DFT results

We ran r2SCAN+rVV10 on chalcopyrite CdSiSb₂ and found that its computed energy gap is 0.65 eV. We ran DFT-HSE06 on ZnAl₁₀O₁₆ [R3m, rhombohedral] and found that its computed energy gap is 6.46 eV. We ran DFT-HSE06 on Rb₃PdO₂ [Pnnm, orthorhombic] and found that its computed energy gap is 1.82 eV. We ran DFT-HSE06 on Li₃VSe₄ [P-43m, cubic] and found that its computed energy gap is 2.45 eV. We ran r2SCAN+U on Y2Cr3O12 [Fddd] and found that its computed energy gap is 2.29 eV. We ran DFT-HSE06 on Mg₂CdO₃ [P-3m1, trigonal] and found that its computed energy gap is 3.69 eV. When Hg₄Te₂SeS [I-42m, tetragonal] is calculated with r2SCAN+rVV10, the computed energy gap is 0.00 eV. We ran DFT-HSE06 on LiGaGe-type LiZnSb and found that its computed energy gap is 1.03 eV. We ran DFT-r2SCAN on Ti₅Sn₃O [P6₃/mcm, hexagonal] and found that its computed energy gap is 0.00 eV. We ran r2SCANh on SrSmCoO4 [I4mm] (remark: 4f levels left out) and found that its computed energy gap is 2.09 eV. We ran DFT-r2SCAN on ordered In₀.₅Ga₁.₅O₃ [Cm, monoclinic] and found that its computed energy gap is 2.34 eV. Measurements on In0.5Ga1.5O3 (alloy, monoclinic beta-Ga2O3 type (dominant), C2/m) find a band gap of 4.55 eV (film). We ran DFT-HSE06 on Sr₂Ti₃O₈ [Cmmm, orthorhombic] and found that its computed energy gap is 3.04 eV. We ran DFT-HSE06 on Cu₂HgSiTe₂Se₂ [Fmm2, orthorhombic] and found that its computed energy gap is 0.73 eV. When trigonal K₂GeF₆ is calculated with DFT-HSE06, the computed energy gap is 8.63 eV. We ran DFT-r2SCAN on LaTaSi₃ [P6₃/mmc, hexagonal] and found that its computed energy gap is 0.00 eV. We ran evGW0 on HgAuS [C2/m, monoclinic] and found that its computed energy gap is 1.67 eV.